At the r²SCAN+U level, the KCuO2 (010) surface [No. 47] shows an ionization potential of 3.16 eV.
At the HSE06+D3 level, LiHg2GaSe4 [No. 121] shows a heat of formation of -0.66 eV per atom.
According to r²SCAN, MoRuB4 [No. 187] has a TDDFT absorption depth at 30.4 nm of 16.8 nm, a TDDFT absorption depth at 58.4 nm of 5.9 nm, a 30.4 nm reflectivity calculated with time-dependent DFT of 0.92 % and a 58.4 nm reflectivity calculated with time-dependent DFT of 42.0 %.
At the r²SCAN+U level, MgAl2TiO6 [No. 146] shows a magnetic moment per atom of 0.00 μB per atom.
According to Boltzmann equation in r²SCAN, with Sr's mass set to 40.1, SrCaO2 [No. 166] (temperature: 300, grain: 20, mass of: Sr, mass: 40.1) has an average lattice thermal conductivity at 300 K for a grain size of 20 nm (BTE, r2SCAN, atomic mass of one element modified) of 6.55 W/mK.
At the HSE level, ZrNbWO6(AsO4) [No. 3] (carriers: holes) (remark: or more) shows a HSE06 hole effective mass along the heaviest direction of 50 m_e.
At the r²SCAN level, KCuS2 [No. 127] shows a heat of formation of -0.70 eV per atom.
According to r²SCAN, from the optical spectrum, BaMg2Cd4 [No. 62] has a Drude plasma frequency of 2.86 eV.
At the r²SCAN+rVV10 level, Cd2GeTe4 [No. 82] shows a ρ_calc of 5.84 g/cm^3, an energy above the convex hull of competing phases of 5 meV per atom and an E_coh per atom of 2.70 eV per atom.
At the r²SCAN level, the YHfZr4GeNbO16 (111) surface [No. 111] shows a γ_surf of 1.46 J m-2.
At the Boltzmann equation in r²SCAN+U level, Ge2WO6 [No. 136] (temperature: 300) (remark: without scattering by spins) shows a κ_l,avg at T = 300 K from r²SCAN+U of 15.9 W/mK, a lattice thermal conductivity along the least conductive direction at 300 K (BTE, r2SCAN+U) of 15.57 W/mK and a lattice thermal conductivity anisotropy κ_max/κ_min at 300 K (r2SCAN+U, BTE) of 1.07.
According to r²SCAN, AlTaO4 [No. 109] (temperature: 300) has a r2SCAN-BTE phonon thermal conductivity at 300 K, maximised over all directions of 10.99 W/mK, an average lattice thermal conductivity κ_L at 300 K without isotope scattering (Boltzmann transport equation, r2SCAN) of 10.88 W/mK, a relative weight of four-phonon processes in the scattering of heat-conducting phonons at 300 K (r2SCAN Boltzmann transport) of 4.5 %, a phonon MFP at 50% of cumulative κ_L at 300 K from the Boltzmann transport equation with r2SCAN of 40.1 nm, a κ_L along a at 300 K (BTE, r2SCAN) of 10.99 W/mK and a phonon thermal conductivity along b at 300 K from r²SCAN Boltzmann transport calculations of 10.99 W/mK. In experiments on AlTaO4 (C2/m), the thermal conductivity is 3.9 W/(m K) (polycrystal, 94.5% dense, 298 K, laser flash with DSC heat capacity).
According to r²SCAN+rVV10, vacancy-ordered double perovskite Cs2TeCl6 has a volume of 31.0 Å3/atom. Experiment gives Cs2TeCl6 (Fm-3m) a volume of 31.65 Å³/atom (diffraction).
According to HSE, ZnBe2V2O8 [No. 147] has a calculated minimum direct band gap of 4.89 eV.
At the HSE level, Li3Hf2Zr2Ni4In3Pb [No. 8] shows a magnetic moment per atom of 0.00 μB per atom.
At the HSE level, In6WO12 [No. 148] shows a calculated minimum direct band gap of 3.78 eV, a calculated band gap including spin-orbit coupling of 3.71 eV, a ρ_calc of 7.58 g/cm^3 and an energy above the convex hull of competing phases of 30 meV per atom.